First-principles data

Calculations on ZnSiO3 (R32) (+1.2% uniaxial strain along [0001]) with PBE+D3(BJ) yield a calculated minimum vertical band gap of 3.291 eV.
With GW (G0W0@PBE), we obtain for Ta2O5 (Cmmm) a calculated minimum vertical band gap of 4.007 eV. As measured, Ta2O5 (Amm2) has a band gap of 4.0 eV (powder, diffuse reflectance).
With HSE, we obtain for Na4BaN2 (I41/amd) (at a pressure of 6 GPa) a calculated minimum vertical band gap of 0.252 eV.
With r²SCAN, we obtain for PbCaTi2O6 (P4/mmm) a calculated minimum vertical band gap of 1.954 eV.
With LAK, we obtain for Cs2NaCl3 (P-3m1) a calculated minimum vertical band gap of 5.166 eV.
Calculations on Ca2ZrTiO6 (I4/m) with revPBE yield a calculated minimum vertical band gap of 3.002 eV.
With HSE06@PBE, we obtain for InGa3SeS3 (P3m1) (+1.6% biaxial strain in the (0001) plane) a calculated minimum vertical band gap of 1.536 eV.
Calculations on rock-salt LiCl (Fm-3m) (biaxially strained by +1.6% in the (110) plane) with HSE06@PBE yield a calculated minimum vertical band gap of 7.657 eV. Experiment gives unstrained LiCl (NaCl structure, Fm-3m) a band gap of 9.4 eV.
With GFN1-xTB (tight binding), we obtain for ZrSi2N4 (Pm) a calculated minimum vertical band gap of 1.390 eV.
Calculations on Y2ScInN4 (C2/m) (+2.4% uniaxial strain parallel to [001]) with r2SCAN0 yield a calculated minimum vertical band gap of 3.538 eV.
With HSE06@PBE, we obtain for LiLaW2Se8 (I-4) a calculated minimum vertical band gap of 1.175 eV.
Calculations on zinc-blende GaSb (F-43m) with PBE0 yield a calculated minimum vertical band gap of 0.920 eV. Experiment gives it a band gap of 0.72 eV (sphalerite).